wurtzite BAs, at 4 GPa; PET-OMAD-S+D3(BJ) (machine-learned potential); average lattice thermal conductivity at room temperature: 600.2 W/m-K; 300 K lattice thermal conductivity (LTC) transverse to the c axis: 611.6 W/m-K; lattice thermal conductivity κL along c at room temperature: 577.5 W/m-K; isotopically pure lattice thermal conductivity κ_pure at room temperature, averaged over x, y and z: 644.0 W/m-K [lab value: BAs (F-43m) at ambient pressure: thermal conductivity 1500 W/(m K) (295 K, nanosecond TDTR), thermal conductivity 1160 W/(m K) (295 K, time-domain thermoreflectance); BAs (zincblende, F-43m) at ambient pressure: thermal conductivity 1260 W/(m K) (single crystal, 298 K, isotopically pure 10B, highest of many spots, time-domain thermoreflectance)]
LiSr2AgO4 (P4/mmm, No. 123); PBEsol+U+D3(BJ); directionally averaged hole effective mass (harmonic mean): 0.970 m0
Ir5Ru (P4/mmm); LDA (VWN); density of electronic states g(E) within roughly 0.2 eV on either side of the Fermi level: 0.944 states/eV per atom
SnTaSbO6 (C2, No. 5); PBEsol; formation energy per atom: -2.0 eV/atom
In3Al2NSb4 (R3m, No. 160); rSCAN (remark: doubtful: it includes the strain energy of another functional's geometry); formation energy per atom: -0.1 eV/atom
Ca2MgO3 (P-3m1); HSE06; mean atomic volume: 12 A^3/atom
SrRuIrGa2 (I-4m2, No. 119); r2SCAN+SOC; density of electronic states g(E) within roughly 0.2 eV on either side of the Fermi level: 0.695 states/eV per atom
CaCd2As2 (P-3m1); PET-OMAD-S (machine-learned potential); mean atomic volume: 23 A^3/atom [lab value: volume 23.99 Å³/atom (diffraction)]
Hf2ZrNbN4 (Pmmm, No. 47); LDA (VWN); density of electronic states g(E) within roughly 0.2 eV on either side of the Fermi level: 0.338 states/eV per atom
Sr2Ag (Pnnm), at 4 GPa; HSE06 (remark: doubtful: the k-mesh, or the interpolation on it, may be too coarse); density of electronic states g(E) within roughly 0.2 eV on either side of the Fermi level: 0.627 states/eV per atom
InAl3P2Sb2 (R3m), +1% biaxial strain in the (0001) plane; PBEsol+D3(BJ)+SOC; strain energy Es: 2.125 meV per atom; direction-averaged in-plane stress σip (positive for tension): 1.337 GPa
CGe3Si6 (Imm2, No. 44); PBEsol; Debye temperature from elastic wave velocities: 516.6 K